{"formula": "Ga4BAs5", "sg": "I-4m2", "case": "+1% uniaxial strain along [100]", "xc": "HSE", "computed electronic band gap [eV]": 1.13}
{"formula": "ordered Ca3Mg1.5Cd0.5Al", "sg": "I4mm", "xc": "r2SCAN+SOC", "computed electronic band gap [eV]": 0.00}
{"formula": "CoFeRe", "sg": "P3m1", "xc": "r2SCAN+SOC", "computed electronic band gap [eV]": 0.00}
{"formula": "Ba2BiO6Os", "sg": "R-3", "case": "uniaxial strain ∥ [1-100]: -1.5%", "xc": "HSE", "remark": "not the ground state; doubtful: the cells may differ in a second way, such as a distortion that only some of them made, so their differences needn't come from the stated change", "computed electronic band gap [eV]": 2.11}
{"formula": "Cd2MgSn2Te5", "sg": "I-4m2", "xc": "AM05", "computed electronic band gap [eV]": 0.29}
{"formula": "LiNbO3-type O3TiZn", "sg": "R3c", "case": "uniaxial strain ∥ [1-100]: -1.6%", "xc": "DD-RSH-CAM", "computed electronic band gap [eV]": 5.81, "experiment": "unstrained O3TiZn (R-3): band gap = 3.1 eV"}
{"formula": "Al5As3In2N4", "sg": "Cm", "case": "constrained to the In2Ga5N4As3 lattice", "xc": "AM05", "computed electronic band gap [eV]": 0.00}
{"formula": "ordered In0.2Al0.8N", "sg": "R-3m", "xc": "GGA-PBEsol", "computed electronic band gap [eV]": 2.85, "experiment": "In0.2Al0.8N (alloy, P63mc): band gap = 4.44 eV (film, in the basal plane, 300 K, spectroscopic ellipsometry)"}
{"formula": "Hf3AlN2", "sg": "Immm", "xc": "HISS+SOC", "computed electronic band gap [eV]": 0.00}
{"formula": "Ag2GeS4Sr", "sg": "I222", "xc": "r²SCAN", "computed electronic band gap [eV]": 0.85, "experiment": "Ag2GeS4Sr (tetragonal): band gap = 1.73 eV"}
{"formula": "Rb4CdP2", "sg": "R-3m", "xc": "HSE", "computed electronic band gap [eV]": 1.23}
{"formula": "KLi2SbSe2S2", "sg": "Fmm2", "xc": "mBEEF", "computed electronic band gap [eV]": 2.40}